LuPO4 in I41/a, Ba substituting for Lu, 1 in 4 / HSE / calculated widest gap near the Fermi level 4.747 eV / calculated gap between filled and empty levels 1.844 eV / net spin moment of the cell 1 μB / largest spin moment on one atom 0.376 μB; vs lab value: undoped LuPO4 (I41/amd): band gap = 8.3 eV
InVO4 in Cmcm, Sc substituting for V, 1 in 6 / B3LYP / calculated widest gap near the Fermi level 2.704 eV / calculated gap between filled and empty levels 2.704 eV / net spin moment of the cell 2 μB / largest spin moment on one atom 0.840 μB
Ba4SeTe3 in Cmmm, neutral Ba monovacancy (next to 2 Se and 4 Te), 32-atom simulation cell / GGA-PBEsol (remark: doubtful: the moment doesn't fit the electron count, so bands are partly filled on this k-mesh) / calculated widest gap near the Fermi level 1.574 eV / calculated gap between filled and empty levels 0.000 eV
Ba3W2O9 (barium tungsten oxide) in R-3c, Sb dopant on a W site, substitution level 1/4 / HSE / calculated widest gap near the Fermi level 4.218 eV / calculated gap between filled and empty levels 0.918 eV / net spin moment of the cell 1 μB / largest spin moment on one atom 0.286 μB
gallium oxide in R3m / DFT-LDA / calculated widest gap near the Fermi level 1.892 eV / calculated gap between filled and empty levels 1.892 eV; vs lab value: Ga2O3 (β, monoclinic): band gap = 4.8 eV (approximate)
Pb3O4 in P42/mbc, Sb substituting for Pb (6-fold site), 1 in 12 / r2SCAN+rVV10 / calculated widest gap near the Fermi level 0.999 eV / calculated gap between filled and empty levels 0.000 eV; vs lab value: undoped Pb3O4 (P42/mbc): band gap = 2.1 eV (powder, optical)
SnSi2N4 in Cc, O dopant on a N site (site 2 of 4), substitution level 1/16 / PBE0 (remark: doubtful) / calculated widest gap near the Fermi level 1.647 eV
PtI3 in C2/c / r²SCAN / calculated widest gap near the Fermi level 0.456 eV / calculated gap between filled and empty levels 0.456 eV
low-pressure magnesium boron nitride / M08-HX / calculated widest gap near the Fermi level 4.836 eV / calculated gap between filled and empty levels 4.836 eV
barium nickelate in P63mc, Ta dopant on a Ba site, substitution level 1/6 / HSE12 / calculated widest gap near the Fermi level 3.727 eV / calculated gap between filled and empty levels 3.727 eV / net spin moment of the cell 3 μB / largest spin moment on one atom 0.966 μB
MgCdI4 (magnesium cadmium iodide) in R-3m, Al dopant on a Cd site, substitution level 1/4 / PBEsol+SOC (remark: doubtful: the moment doesn't fit the electron count, so bands are partly filled on this k-mesh) / calculated widest gap near the Fermi level 1.225 eV / calculated gap between filled and empty levels 0.000 eV
CsAgSnCl6 (cesium silver tin chloride) in P312, neutral interstitial Cu atom, 27-atom simulation cell / r²SCAN / calculated widest gap near the Fermi level 1.503 eV / calculated gap between filled and empty levels 0.552 eV
K2H6SnO6 in R-3, neutral Sn monovacancy, 60-atom simulation cell / DFT-LDA / calculated widest gap near the Fermi level 2.295 eV / calculated gap between filled and empty levels 2.295 eV
Ga4Al2P3Sb3 in P3m1 / HSE / calculated widest gap near the Fermi level 0.323 eV / calculated gap between filled and empty levels 0.323 eV
Ca2VMnO7 in Cm, neutral O vacancy (site 1 of 5), 33-atom cell / HISS / calculated widest gap near the Fermi level 3.580 eV / calculated gap between filled and empty levels 3.580 eV / net spin moment of the cell 8 μB / largest spin moment on one atom 2.515 μB
Ti2PtNiGe2 (titanium platinum nickel germanide) in Pm / HSE / calculated widest gap near the Fermi level 0.768 eV / calculated gap between filled and empty levels 0.768 eV
aluminum sulfide, Zn dopant on an Al site (6-fold site) in a sheet, substitution level 1/8 / HISS / calculated widest gap near the Fermi level 3.550 eV / calculated gap between filled and empty levels 0.000 eV / net spin moment of the cell 1 μB / largest spin moment on one atom 0.376 μB
InAl3P2As2 in P3m1, neutral As monovacancy (next to 4 Al), 32-atom simulation cell / HSE (remark: doubtful) / calculated widest gap near the Fermi level 0.626 eV / net spin moment of the cell 0.500 μB / largest spin moment on one atom 0.039 μB
hexagonal rubidium hexafluorogermanate in P63mc, neutral interstitial Rb, 36-atom simulation cell / LC-ωPBE / calculated widest gap near the Fermi level 6.872 eV / calculated gap between filled and empty levels 4.085 eV / largest spin moment on one atom 0.297 μB
Sr4RuGaO8 (strontium ruthenium gallium oxide) in Cmmm, neutral interstitial Ga, 28-atom simulation cell / DFT-LDA (remark: not the ground state) / calculated widest gap near the Fermi level 0.551 eV / calculated gap between filled and empty levels 0.000 eV
zinc telluride in P6422 / evGW@r2SCAN / calculated widest gap near the Fermi level 1.356 eV / calculated gap between filled and empty levels 1.356 eV; vs lab value: ZnTe (cubic, F-43m): band gap = 2.26 eV (300 K)
tetragonal rubidium hexaiodotellurate / HSE / calculated widest gap near the Fermi level 2.208 eV / calculated gap between filled and empty levels 2.208 eV; vs lab value: optical gap = 1.46 eV (300 K, diffuse reflectance)
zinc metagermanate in Pnma, Cd dopant on a Zn site, substitution level 1/8 / HISS / calculated widest gap near the Fermi level 4.902 eV / calculated gap between filled and empty levels 4.902 eV
MgTa2N4 (magnesium tantalum nitride) in Cmcm / HSE / calculated widest gap near the Fermi level 1.333 eV / calculated gap between filled and empty levels 1.333 eV